Calculated properties

At the DFT (PBE) level, Al8CuNi6Pt [Pmmm, no. 47] ([001] axis strained uniaxially by -1%) shows a calculated energy gap of 0.00 eV. At the HSE06 hybrid DFT level, In3Ga2P3As2 [Imm2] (-1.5% biaxial strain in the (010) plane) shows a calculated energy gap of 1.43 eV. At the HSE06@PBE level, As2Ga4NP [Aem2, no. 39] shows a calculated energy gap of 1.21 eV. According to r2SCAN meta-GGA, 4H-silicon carbide (initial symmetry P63mc) has a calculated energy gap of 2.59 eV. In experiments on it, the band gap is 3.27 eV (4H). According to DFT (PBE), KTi2TaO6 [P4mm] (at 15 GPa) (remark: not the ground state) has a calculated energy gap of 0.00 eV. According to LAK, PbPd3Te4 [Pmmm] has a calculated energy gap of 0.00 eV. According to r2SCAN meta-GGA, wurtzite BP [P63mc] (-0.5% biaxial strain in the (0001) plane) has a calculated energy gap of 1.14 eV. In experiments on unstrained BP (F-43m), the band gap is 2.0 eV (298 K). At the DFT (PBEsol) level, AsMg3P [Pmm2, no. 25] ((001) in-plane biaxial strain of +3%) shows a calculated energy gap of 0.94 eV. At the DFT (PBE) level, Cu3Mg2O5 [I-4m2, no. 119] shows a calculated energy gap of 0.00 eV. At the HSE06@PBE level, BN (boron nitride) [F-43m, no. 216] shows a calculated energy gap of 5.87 eV. When it is measured, the band gap is 6.0 eV (cubic). At the HSE06 hybrid DFT level, ordered AlP0.5Sb0.5 [R3m, no. 160] (under 4 GPa) shows a calculated energy gap of 0.94 eV. According to DFT (PBEsol), Ca3SSe2 [P-6m2, no. 187] has a calculated energy gap of 1.87 eV. At the HSE06@PBE level, ordered Sn0.1Si0.9 [Cm, no. 8] shows a calculated energy gap of 0.88 eV. According to DFT (PBEsol), Ge4ScBi3Te10 [Pm] (+0.75% biaxial strain in the (001) plane) (remark: doubtful) has a calculated energy gap of 0.41 eV. According to HSE06 hybrid DFT, AuLiO8Re2 [I-4, no. 82] has a calculated energy gap of 2.30 eV. According to HSE06@PBE, a 2D sheet of ordered SnS0.5Se0.5 has a calculated energy gap of 1.58 eV. According to DFT (PBE), AlAs3In2 [Cc, no. 9] ((010) in-plane biaxial strain of -2%) has a calculated energy gap of 0.46 eV. According to DFT-LDA, V2S5 (vanadium pentasulfide) [I4/mmm, no. 139] has a calculated energy gap of 0.00 eV. At the DFT (PBE) level, vysotskite (PdS) [P42/m] (at 3 GPa) shows a calculated energy gap of 0.00 eV. Measurements on PdS (P42/m) at ambient pressure find an optical gap of 1.6 eV (at an unstated temperature). According to HSE06@PBE, Al2O6SrZr [Imm2, no. 44] ((001) in-plane biaxial strain of +1.6%) has a calculated energy gap of 5.50 eV. According to DFT (PBEsol), AgNb [P63/mmc, no. 194] (same cell size and shape as NbCu) has a calculated energy gap of 0.00 eV. According to DFT-LDA, CGa2S [P3m1, no. 156] has a calculated energy gap of 1.12 eV. According to GW (G₀W₀@PBE), ordered Hf0.75Zr0.25O2 [P-4m2, no. 115] has a calculated energy gap of 6.06 eV. According to DFT (PBE), BiLi2NbO6 [R3, no. 146] has a calculated energy gap of 1.62 eV. According to GW (G₀W₀@LDA), hexagonal diamond Si [P63/mmc] has a calculated energy gap of 1.01 eV. Measurements on it find a band gap of 1.2 eV (4-layer polytype, optical transmission). At the DFT (PBEsol) level, Ba2HfO6Ru [P4/mmm, no. 123] ((001) in-plane biaxial strain of +0.8%) (remark: not the ground state) shows a calculated energy gap of 0.00 eV. At the HSE06 hybrid DFT level, orthorhombic BaCl2 [Pnma] shows a calculated energy gap of 6.35 eV. According to HSE06 hybrid DFT, a 2D sheet of GeSbScTe4 (remark: doubtful: the step to a band edge, which was taken from another method's bands, may not hold here) has a calculated energy gap of 0.20 eV. At the r2SCAN meta-GGA level, ordered Sn0.5Ge0.5 [Pmna, no. 53] shows a calculated energy gap of 0.00 eV. At the r2SCAN+rVV10 level, Mo3S6Se2W [P3m1, no. 156] shows a calculated energy gap of 0.52 eV. According to PBE0@PBE, Ge2SiN4 [P21/m] (-2.4% biaxial strain in the (010) plane) has a calculated energy gap of 5.01 eV. According to GW (G₀W₀@PBE), ScInGaN3 [P3m1] has a calculated energy gap of 2.50 eV.